Ti3Se2Te4 (P-3m1) was studied in HSEsol+SOC, where its calculated bandgap equals 0.00 eV.

Within EV93, NbV5 (Cmmm) (-1% equibiaxial strain in (001)) is found to have a calculated bandgap of 0.00 eV.

Within GW (G0W0 from HSE06), CH3SiNO (Pnma) is found to have a calculated bandgap of 9.15 eV.

Within DD-r2SCANH, KAlTe2 (P42/m) is found to have a calculated bandgap of 3.74 eV.

NbMo3S2Se6 (P3m1) was studied in HSE06+D3(BJ), where its calculated bandgap equals 0.00 eV.

Ca4P2BrCl (I-4) was studied in vdW-DF2, where its calculated bandgap equals 1.16 eV.

Lu6WO12 (R-3) was studied in HSE06, where its calculated bandgap equals 4.25 eV.

Within M06-SX, BaAg2SiSe4 (I-42m) is found to have a calculated bandgap of 1.44 eV. In the lab, it shows a band gap of 1.83 eV (tetragonal).

Ti5MoFe6 (Immm) (uniaxial strain ∥ [100]: +3.6%, transverse dimensions constant) was studied in r2SCAN (remark: doubtful), where its calculated bandgap equals 0.00 eV.

Within HSE06, Sc3Rh2Pt (P4/mmm) (-3% biaxial strain in the (001) plane, other dimensions held) is found to have a calculated bandgap of 0.00 eV.

In4Sb2Se9 (Cm) was studied in rev-vdW-DF2, where its calculated bandgap equals 0.00 eV.

Within PBEsol, CsRb2ReO4 (I-4) is found to have a calculated bandgap of 1.95 eV.

dehydroxylated pyrophyllite (Al2Si4O11) was studied in SCAN, where its calculated bandgap equals 4.89 eV.

Within MS0, LaCuSb2O7Cl (P4/mmm) (at 12 GPa) is found to have a calculated bandgap of 0.00 eV.

Within HSEsol, V2Pt2S6TeSe (Cm) (lattice fixed to that of Nb2Pt2S6TeSe) is found to have a calculated bandgap of 0.00 eV.

Within mBJ, AgGaP2Se6 (P-31c) (+1% biaxial strain in the (0001) plane, other dimensions held) is found to have a calculated bandgap of 1.29 eV. Measurements on unstrained AgGaP2Se6 (β, trigonal) find a band gap of 1.91 eV.

Within HSE06+D3(BJ), HfSn3Se8 (P-3m1) is found to have a calculated bandgap of 0.85 eV.

Fe4Pt3 (I4/mmm) was studied in PBEsol+DMFT, where its calculated bandgap equals 0.00 eV.

Within HSEsol, Cu4Hf2Se5S (Pm) is found to have a calculated bandgap of 1.04 eV.

Within r2SCAN+rVV10, C4H5NO4S (P-1) is found to have a calculated bandgap of 3.93 eV.

Within TASK, NaLuTe2 (R-3m) is found to have a calculated bandgap of 2.41 eV.

AuNCO (R-3) (lattice fixed to that of AgNCO) was studied in HSE06+D3(BJ), where its calculated bandgap equals 2.78 eV.

Within GW (G0W0 from PBE), MgCd2S3 (P3m1) is found to have a calculated bandgap of 2.60 eV.

ordered GaTe0.5Se0.5 (P-3m1) was studied in GW (G0W0 from r2SCAN) (remark: doubtful: the result may owe much to the strain of another method's geometry), where its calculated bandgap equals 1.30 eV. Experimentally, GaTe0.5Se0.5 (alloy, monoclinic, C2/m) has a band gap of 1.8 eV (nanostructure, photoluminescence).